Calculations on C14 ZrAl2 (P63/mmc) with r2SCAN meta-GGA (remark: doubtful: it includes the strain energy of another functional's geometry) yield a formation energy of -0.6 eV/atom. Experimentally, it has a formation enthalpy of -40.8 kcal/mol (298 K). Calculations on a neutral O vacancy (next to 2 Hf and 1 Zr) in Hf2ZrSnO8 (Pmmm) (24-atom cell, from the pure elements) with MACE-MPA-0+D3(BJ) (machine-learned potential) yield a formation energy of 6.0 eV. Calculations on a neutral lead vacancy (V(Pb)) (next to 2 Se and 4 Te) in Pb2SeTe (P-1) (24-atom host supercell, chemical potentials taken from the elemental phases) with DFT (PBEsol) yield a formation energy of 1.8 eV. With DFT (PBEsol), we obtain for Au3Cu (Pm-3m) a mean Fermi velocity of 8.215 10⁵ m/s. Calculations on an orthorhombic strontium dihydride(001) slab (film 18.0 angstroms in thickness) with RPBE (remark: doubtful: it includes the strain energy of another functional's geometry) yield a surface energy of 0.4 J/m2. With DFT (PBEsol), we obtain for C substituting for N in rock-salt TiN (Fm-3m) (1 in 16) (remark: doubtful) a substitution energy of 1.7 eV. Calculations on a neutral O vacancy (site 1 of 3) in Sn3GeO8 (Immm) (24-atom cell, from the pure elements) with DFT (PBEsol) yield a formation energy of 4.1 eV. With DFT (PBE), we obtain for CsLiBrCl (P4/nmm) a bulk modulus of 16 GPa. Calculations on orthorhombic manganese monophosphide (Pnma) with DFT (PBE) yield a density of states within about 0.2 eV of the Fermi level of 0.521 states/eV per atom, a spin polarisation near the Fermi level of -49.98 % and a largest spin moment on one atom of 1.432 μB. In the lab, it shows an ordered moment of 1.29 μB (for Mn). With r2SCAN meta-GGA, we obtain for manganese-site iron (Fe(Mn)) in Cs2MnTe2 (C2/c) (1/6 substitution) a lattice constant a of 10.73 Å, a lattice constant b of 15.40 Å, a lattice constant c of 7.152 Å, a mean distance from the doped site to its 4 nearest neighbours of 2.710 Å and a change in volume per atom of -0.430 %. Calculations on the (100) surface of Al5PAs4 (Imm2) (6.0 Å film) with r2SCAN meta-GGA (remark: doubtful: it includes the strain energy of another functional's geometry) yield a surface energy of 0.9 J/m2. With DFT-LDA, we obtain for a (110)-oriented film of MgZnO2 (film thickness ~8 Å, {100}-oriented with respect to the parent cubic axes, Ge in place of the outermost Zn) an ionization potential of 4.3 eV. Calculations on Ta2NbC2Si (I4mm) with r2SCAN meta-GGA yield a density of states within about 0.4 eV of the Fermi level of 0.284 states/eV per atom. Calculations on Cs2PbSnBrCl5 (P4/mmm) with PET-OMAD-S (machine-learned potential) (remark: doubtful: the cell and its end members may not have kept one structure) yield an energy of mixing from Cs2PbSnBr6 and Cs2PbSnCl6 in the P4/mmm structure of 0.809 meV/atom. Calculations on a Sr2Pt2Cd(100) slab (Immm) (film 6.8 angstroms in thickness) with r2SCAN meta-GGA (remark: doubtful) yield a density of states within about 0.2 eV of the Fermi level of 0.308 states/eV per atom. Calculations on SiGe (P3m1) with PET-MAD-S 1.6 (machine-learned potential) yield a volume of 21 Å³/atom. Calculations on a neutral Cd-on-Mg antisite (next to 5 S and 1 Se) in Mg3Cd3S4Se2 (Cm) (36-atom cell) with DFT (PBEsol) yield a mean outward shift of the defect site's first shell of neighbours of 0.050 Å and a largest shift of a host atom of 0.064 Å. Calculations on the (110) surface of TaW2Mo2 (I4/mmm) (6.8 Å film) with EAM (force field) yield a surface energy of 2.3 J/m2. With PBE0, we obtain for InGa3Se3S (P3m1) a calculated widest gap near the Fermi level of 2.095 eV and a calculated gap between filled and empty levels of 2.095 eV. Calculations on a neutral titanium vacancy (V(Ti)) in Hf2Zr3TiN6 (P3m1) (48-atom simulation cell) with DFT (PBEsol) yield a density of states within about 0.4 eV of the Fermi level of 0.295 states/eV per atom. Calculations on a NaCl-type stannous selenide(110) slab (film 10.5 angstroms in thickness) with r2SCAN meta-GGA yield a mean distance to the nearest neighbour of 2.876 Å, a distance between the film's outermost nuclei of 8.275 Å and a shortest distance between two atoms of 2.838 Å. With DFT (PBE), we obtain for GeSi3O8 (Immm) a lattice constant a of 5.497 Å, a lattice constant b of 6.050 Å, a lattice constant c of 6.104 Å, a density of 4.660 g/cm³, a mean distance to the nearest neighbour of 1.789 Å and a mean distance from Si to its 6 nearest neighbours of 1.808 Å. Calculations on Nb6AlSn (Pm-3) with DFT-LDA yield a volume of 17 Å³/atom. Calculations on aluminum(III) oxide (Pbcn) with r2SCAN meta-GGA (remark: doubtful: it includes the strain energy of another functional's geometry) yield a formation energy of -3.2 eV/atom. As measured, Al2O3 (α, R-3c) has a formation enthalpy of -1675.7 kJ/mol. Calculations on gallium-site lithium (Li(Ga)) in Ga2Al3 (C2/m) (1/16 substitution) with r2SCAN meta-GGA (remark: doubtful: it includes the strain energy of another functional's geometry) yield a substitution energy of -0.7 eV. Calculations on niobium-site zirconium (Zr(Nb)) in A15 triniobium germanide (Pm-3n) (1/24 substitution) with DFT (PBE) (remark: doubtful: the average over energy may be far from the value at the Fermi level itself, and can even change the other way) yield a density of states within about 0.4 eV of the Fermi level of 1.065 states/eV per atom. With HSE06@PBE, we obtain for a HfSnO4(100) slab (C2/m) (film 10.5 angstroms in thickness) a calculated smallest direct gap of 3.497 eV. Calculations on phosphorus-site sulfur (S(P)) (next to 2 Nb and 4 Ta) in TaNbP2 (Pmm2) (doped with 25% sulfur) with DFT (PBEsol) yield a lattice constant a of 3.289 Å, a lattice constant b of 3.284 Å, a lattice constant c of 5.699 Å, a mean distance from the doped site to its 6 nearest neighbours of 2.513 Å and a change in volume per atom of -0.789 %. Calculations on P substituting for S in SnS2 (I41/amd) (1 in 16) with DFT (PBE) yield a net spin moment of the cell of 1 μB and a largest spin moment on one atom of 0.217 μB. With r2SCAN meta-GGA, we obtain for a (110)-oriented film of MoNi (~11 Å thick ({100} of the parent cubic lattice)) a work function of 4.3 eV. Calculations on TiNbO4 (P-421m) with RPBE (remark: doubtful) yield a density of states within about 0.4 eV of the Fermi level of 0.471 states/eV per atom and a spin polarisation near the Fermi level of 48.72 %. Calculations on a neutral arsenic vacancy (V(As)) (next to 4 Al) in GaAl2As3 (P3m1) (24-atom host supercell, chemical potentials taken from the elemental phases) with DFT-LDA yield a formation energy of 3.8 eV.